When zinc-blende InP (F-43m) is calculated with DFT (PBE), the average volume per atom is 26 Å³/atom. When it is measured, the volume is 25.27 Å³/atom (diffraction).
When wurtzite zinc(II) sulfide is calculated with DFT (PBEsol), the average volume per atom is 19 Å³/atom. In experiments on it, the volume is 19.81 Å³/atom (diffraction).
When CdMn$_5$S$_6$ (C2/m, #12) is calculated with MACE-MPA-0 (machine-learned potential) (remark: not the ground state), the average volume per atom is 18 Å³/atom.
When VWO$_5$ (I4mm, #107) is calculated with DFT (PBEsol), the average volume per atom is 16 Å³/atom.
When Ge9Si5 (R3m) (+0.8% biaxial strain in the (0001) plane) is calculated with MACE-MPA-0 (machine-learned potential), the average volume per atom is 22 Å³/atom.
We ran DFT (PBE) on CrTaC2 (R-3m) (spins ferromagnetic) and found that its average volume per atom is 10 Å³/atom.
We ran PET-MAD-S 1.6 (machine-learned potential) on Hf$_2$CuAl$_3$ (Cm, #8) (-2% (001) biaxial strain) and found that its average volume per atom is 16 Å³/atom.
When Cd$_3$ZnS$_2$Se$_2$ (Pm, #6) (-1.2% (001) biaxial strain) is calculated with DFT (PBEsol), the average volume per atom is 25 Å³/atom.
When Cr2VWMn4 (R-3m) is calculated with DFT (PBEsol), the average volume per atom is 12 Å³/atom.
We ran PET-OMAD-S (machine-learned potential) on kesterite copper zinc tin selenide (I$\bar{4}$, #82) (+1% [110] uniaxial strain) and found that its average volume per atom is 23 Å³/atom. Measurements on unstrained Cu2ZnSnSe4 (I-42m) find a volume of 22.93 Å³/atom (diffraction).
We ran DFT (PBE) on GeSi2O6 (C2) (-1% uniaxial strain along [001]) and found that its average volume per atom is 14 Å³/atom.
When Ta$_2$NbVC$_3$ (R3m, #160) (10 GPa) is calculated with DFT (PBEsol), the average volume per atom is 11 Å³/atom.
When GeSiO$_4$ (Cmmm, #65) (+2% [100] uniaxial strain) is calculated with revPBE+D3(BJ), the average volume per atom is 9 Å³/atom.
When Al$_2$TaNbO$_8$ (C222, #21) (3 GPa) is calculated with DFT (PBE), the average volume per atom is 11 Å³/atom.
When Cd$_2$SSe (Pmc2$_1$, #26) is calculated with DFT (PBEsol), the average volume per atom is 26 Å³/atom.
When theta-Al2Cu (I4/mcm) (at 6 GPa) is calculated with DFT-LDA, the average volume per atom is 13 Å³/atom. Measurements on Al2Cu (I4/mcm) at ambient pressure find a volume of 14.96 Å³/atom (diffraction).
When HfZr$_3$C$_4$ (Pm$\bar{3}$m, #221) (+2% [111] uniaxial strain) is calculated with DFT (PBEsol), the average volume per atom is 13 Å³/atom.
We ran SevenNet-l3i5 (machine-learned potential) on Ge2ZrTiO6 (Pmm2) and found that its average volume per atom is 14 Å³/atom.
We ran DFT (PBE) on Mn$_3$SnN (Pm$\bar{3}$m, #221) and found that its average volume per atom is 12 Å³/atom.
We ran DFT (PBEsol) on SnGeSi$_{10}$ (Cm, #8) (+1.2% (001) biaxial strain) and found that its average volume per atom is 22 Å³/atom.
When Ni$_2$Au$_2$In$_3$Sn$_3$ (P3m1, #156) (-0.8% (10$\bar{1}$0) biaxial strain) is calculated with SevenNet-l3i5 (machine-learned potential), the average volume per atom is 22 Å³/atom.
When Ag$_3$Cu$_2$NiSn$_2$ (R3m, #160) (4 GPa) is calculated with SevenNet-l3i5 (machine-learned potential), the average volume per atom is 16 Å³/atom.
When hafnium germanate (P2$_1$/c, #14) is calculated with MACE-MPA-0 (machine-learned potential), the average volume per atom is 11 Å³/atom. When HfGeO4 (I41/a) is measured, the volume is 10.34 Å³/atom (diffraction).
When carborundum (P3m1, #156) is calculated with DFT (PBE), the average volume per atom is 11 Å³/atom. In the lab, SiC (R3m) shows a volume of 10.36 Å³/atom (diffraction).